Crystal & Symmetry & Case & experiment & Theory & Remark & Result \\
\hline
Ba₂S₂Te₂Zr & I4/mmm, tetragonal & - & - & mBEEF & - & E_f -1.95 eV per atom \\
Sn4TiS4Se6 & P3m1 & - & - & HSE06+D3 & - & density ρ 5.064 g/cm^3; average distance from each atom to its closest neighbor 2.599 angstrom; lattice constant a 3.700 angstrom; unit-cell parameter c 31.11 angstrom; average distance from the Ti site to its 6 nearest neighbors 2.532 angstrom \\
C₇H₃ClN₂O₂ & P1̄, triclinic & at 4.5 GPa & C7H3ClN2O2 (P-1) at ambient pressure: volume 12.91 Å³/atom (294 K, diffraction) & SevenNet-0+D3(BJ) (machine-learned potential) & - & average volume per atom 9.7 Å^3/atom \\
Pb3Sn3S4Se2 & P3m1 & - & - & GGA-PBEsol & - & second-order elastic constant C44 50.64 GPa; Poisson's ratio νH in the Hill approximation 0.267; aggregate compressional wave velocity VP 3.837 km/s; S-wave velocity of the polycrystalline material 2.163 km/s; θD from elastic constants 243.4 K \\
F₆MgMo & P3̄1c, trigonal & - & - & r²SCAN & - & average volume per atom 12.7 Å^3/atom \\
ordered Cu₂Cd₀.₅Hg₀.₅SnSe₂Te₂ & Amm2, orthorhombic & - & - & PET-OMat-S (machine-learned potential) & without LO-TO splitting & ω_max(Γ) 200 cm^-1 \\
Co3NiAl2 & Cm & -1.6% biaxial strain in the (100) plane & - & GGA-PBEsol & - & average volume per atom 11.2 Å^3/atom \\
Cu₃Mo₄O₁₂Y & Im3̄, cubic & - & - & GGA-PBEsol & - & B0 230 GPa \\
LiAlSe₂ (lithium aluminum selenide) & Aem2, orthorhombic & - & - & GGA-PBEsol & - & B0 38 GPa \\
Al₇Ti & Fm3̄m, cubic & - & - & r²SCAN & - & lattice constant a 7.979 angstrom; density ρ 3.096 g/cm^3; average distance from each atom to its closest neighbor 2.821 angstrom; shortest Al–X distance (X in the first shell) 2.821 angstrom; maximum distance from Al to its first-shell neighbors 2.821 angstrom \\
BaPbTa2O6 & P4/mmm & +2% biaxial strain in the (001) plane & - & MACE-MPA-0 (machine-learned potential) & - & E_strain 10.53 meV per atom; ⟨σ∥⟩ (tension positive) 5.842 GPa \\
MoZn2 & Cmcm & - & - & GGA-PBEsol & - & E_f 0.14 eV per atom \\
GaIn4As2Sb3 & I-4m2 & +1% uniaxial strain along [100] & - & MACE-MPA-0 (machine-learned potential) & - & E_strain 0.552 meV per atom; axial stress under uniaxial loading (tensile positive) 0.549 GPa \\
ZrSe2 & - & sheet & - & GFN1-xTB (tight binding) & - & calculated min. direct gap 0.675 eV \\
BaNi₂Si & Pmmn, orthorhombic & - & - & MACE-MPA-0 (machine-learned potential) & - & B0 64 GPa \\
C14N2H6SeO & P1 & - & - & r2SCAN+D4 & doubtful & electron effective mass 0.48 mₑ \\